| Formula | Space group | System | measured | Theory | Remark | Volume [Å³ per atom] |
|---|---|---|---|---|---|---|
| ordered Sn0.5Ge0.5 | #216 | - | - | GGA-PBE | - | 30.2 |
| β-Si3N4 | - | under 9 GPa | Si3N4 (P63/m) at ambient pressure: volume = 10.39 Å³/atom (200 K, diffraction) | GFN1-xTB (tight binding) | - | 10.9 |
| Al2Cu2S3Se | #5 | - | - | PET-OMAD-S+D3(BJ) (machine-learned potential) | - | 18.2 |
| Zn2Ga2Sr | #44 | - | - | PET-MAD-S 1.6 (machine-learned potential) | - | 20.1 |
| TaSiC2 | #6 | -2.25% uniaxial deformation along [001] | - | GGA-PBE | - | 12.3 |
| PdFe | #221 | - | - | GGA-PBEsol | not the ground state | 13.6 |
| MnS | #194 | under 2 GPa | MnS (F-43m) at ambient pressure: volume = 21.95 Å³/atom (diffraction) | MACE-MPA-0 (machine-learned potential) | - | 15.1 |
| tetragonal LaC2 | - | - | volume = 16.95 Å³/atom (diffraction) | GGA-PBE | - | 17.1 |
| AgO | P42/mmc | - | AgO (C2/c): volume = 13.31 Å³/atom (diffraction) | GGA-PBE | - | 15.1 |
| melilite-type MgBa2Ge2O7 | - | - | - | rigid-ion Morse (force field) | - | 16.9 |
| W2Ta4HfC7 | #160 | under biaxial strain of -0.75% in the (0001) plane | - | PET-OMat-S (machine-learned potential) | - | 11.1 |
| ordered Ge0.5Si0.5O2 | #82 | -3% uniaxial deformation along [100] | - | rigid-ion Morse (force field) | - | 18.6 |
| Mg2AsI | #160 | +3% uniaxial deformation along [11-20] | - | SCAN | - | 32.0 |
| TiHfPb2O6 | #123 | under 15 GPa | - | MACE-MPA-0 (machine-learned potential) | - | 12.5 |
| Ag4Pt | #229 | - | - | GGA-PBE | - | 23.0 |
| Ba2CsPI2 | #187 | - | - | PBEsol+D3(BJ) | - | 40.4 |